Calculated properties

rev-vdW-DF2 run on Si6O (P-31m, no. 162) finished: volume = 14.1 Å3/atom
PBE+rVV10L run on ScCu2 (I4/mmm, no. 139), biaxial ε∥ = -1.6%, (001) plane finished: volume = 14.9 Å3/atom
PBEsol run on V2InC (P6_3/mmc, no. 194), biaxial ε∥ = -3%, (0001) plane finished: volume = 12.4 Å3/atom
PBEsol run on Ti3Al3C5 (P6_3/mmc, no. 194) finished: volume = 10.6 Å3/atom
LDA run on TaVO5 (Pm, no. 6) finished: volume = 11.7 Å3/atom; vs experiment: TaVO5 (Pnma): volume 16.19 Å³/atom (diffraction)
LDA run on ZrS (P4/nmm) finished: volume = 17.0 Å3/atom; vs experiment: volume 19.88 Å³/atom (diffraction)
PET-OMat-S (machine-learned potential) run on akimotoite (MgSiO3), biaxial ε∥ = -1%, (0001) plane finished: volume = 8.9 Å3/atom; vs experiment: unstrained MgSiO3 (R-3): volume 8.75 Å³/atom (diffraction)
PBE+U run on Zn2FeO3F (R-3c, no. 167) finished: volume = 19.4 Å3/atom
PBE run on HfTiSi2O8 (Pm), -2% biaxial strain in the (001) plane finished: volume = 9.6 Å3/atom
PBE run on SnSi2Ge3 (Imm2), +1.2% biaxial strain in the (001) plane finished: volume = 24.8 Å3/atom
LDA run on In4AlSb5 (Cm, no. 8) finished: volume = 32.8 Å3/atom
PET-MAD-S 1.6 (machine-learned potential) run on Al3B3N5Sb (Cm, no. 8) finished: volume = 11.1 Å3/atom
SevenNet-0 (machine-learned potential) run on Li2IrOsO6 (R-3), -1% biaxial strain in the (0001) plane finished: volume = 10.0 Å3/atom
PET-MAD-S 1.6 (machine-learned potential) run on CsPbF2I (Pmmm, no. 47) finished: volume = 31.3 Å3/atom
PBE run on RuNiPd (Fmm2, no. 42) finished: volume = 13.7 Å3/atom
PBEsol run on In2PBi (R3m, no. 160) finished: volume = 31.3 Å3/atom